| formula | symmetry | system | method | remark | result | experiment |
|---|---|---|---|---|---|---|
| Fe6SiB | P2_1/m, monoclinic | (210) facet | DFT-r2SCAN | - | surface energy per unit area 2.23 J m⁻² | - |
| LiI | P6_3/mmc, hexagonal | - | diffusion Monte Carlo on cohesion (with LDA's fixed nodes) | - | cohesive energy E_coh from diffusion quantum Monte Carlo 2.90 eV/atom | LiI (Fm-3m): cohesive energy = 128 kcal/mol |
| InCuGe2P4 | P2_12_12_1, orthorhombic | - | r²SCAN+rVV10 | - | average volume per atom 20.5 Å^3/atom | - |
| SnMoN | Pnma | - | r²SCAN+rVV10 | - | net magnetic moment μ 0.00 μ_B/atom | - |
| post-perovskite MgGeO3 | Cmcm, orthorhombic | - | DFT-r2SCAN | - | bulk modulus B 190 GPa | MgGeO3 (ilmenite, R-3): bulk modulus = 187 GPa |
| ScSi | P-62m, hexagonal | - | DFT-r2SCAN | - | average volume per atom 20.3 Å^3/atom | - |
| IrCrSi2 | P2_1/m, monoclinic | - | DFT-r2SCAN | - | theoretical E_g 0.00 eV | - |
| AgHf2O6B | Pc, monoclinic | - | DFT-r2SCAN | - | E_form -2.81 eV/atom | - |
| In3Ge2 | Pm-3m, cubic | - | DFT-r2SCAN | - | density ρ 6.83 g cm⁻³; formation energy with respect to competing phases 273 meV/atom; E_coh 2.72 eV/atom; N(E_F) 0.50 per eV per atom | - |
| MnMo | Fd-3m, cubic | (110) facet | DFT-PBEsol | - | work function 4.72 eV | - |
| Ti2In3N5 | P3, trigonal | - | DFT-r2SCAN | - | density ρ 6.26 g cm⁻³; formation energy with respect to competing phases 90 meV/atom; E_coh 4.81 eV/atom; N(E_F) 0.19 per eV per atom | - |
| Cu2CSe3 | P2, monoclinic | - | r²SCAN+rVV10 | - | E_form -0.03 eV/atom | - |
| IrGa | C2/m | no spin | DFT-r2SCAN | - | density ρ 15.55 g cm⁻³; E_coh 5.42 eV/atom; N(E_F) 0.221 per eV per atom | - |
| MoMn2 | P63/mmc | j: 1.0, double counting: fixed, bands: r2scan, kelvin: 600 | r²SCAN+DMFT at 600 K with J = 1 eV and a fixed double counting, paramagnetic | - | energy gap from paramagnetic DMFT 0.0 eV; maximum single-axis long-lived local moment of the paramagnetic phase from DMFT 1.63 μ_B; largest equal-time local moment along one axis in DMFT 2.68 μ_B | - |
| V3BeN4 | P6_3mc, hexagonal | - | DFT-r2SCAN | the magnetic order is undecided | highest magnetic moment on any atom 0.44 μ_B; saturation magnetisation μ_0M_s 0.13 T; Fermi-level spin polarization magnitude 52 %; FM stabilisation energy against the most favourable competing order 0.0 meV per magnetic atom | - |
| Fe3VScLu | P6_3mc, hexagonal | (11-22) facet | DFT-r2SCAN | - | surface energy per unit area 1.86 J m⁻² | - |
| LiK2CsGe2Si2 | Cmcm, orthorhombic | (010) facet | DFT-r2SCAN | - | surface energy per unit area 0.30 J m⁻² | - |
| IrTiF5 | P-1, triclinic | - | r²SCAN+U | the magnetic order is undecided | highest magnetic moment on any atom 0.41 μ_B; saturation magnetisation μ_0M_s 0.06 T; FM stabilisation energy against the most favourable competing order 0.0 meV per magnetic atom | - |
| V2Hf | I4_1/amd, tetragonal | without spin polarization | DFT-r2SCAN | - | E_form 0.06 eV/atom | - |
| CuMn | P4/mmm, tetragonal | (101) facet | DFT-r2SCAN | - | work function 4.54 eV | - |
| SiTeO5 | Pnma, orthorhombic | - | r²SCAN+rVV10 | - | density ρ 4.87 g cm⁻³; formation energy with respect to competing phases 16 meV/atom; E_coh 4.95 eV/atom | - |
| NiMnTi2GeSi | Pmn2_1, orthorhombic | - | r²SCAN+rVV10 | - | average volume per atom 13.8 Å^3/atom | - |
| MgAlSb | P3m1 | - | r²SCAN+rVV10 | - | density ρ 3.91 g cm⁻³; formation energy with respect to competing phases 64 meV/atom; E_coh 3.05 eV/atom; N(E_F) 0.12 per eV per atom | - |
| MgWAg2 | P4/nmm | - | DFT-r2SCAN | - | E_form 0.14 eV/atom | - |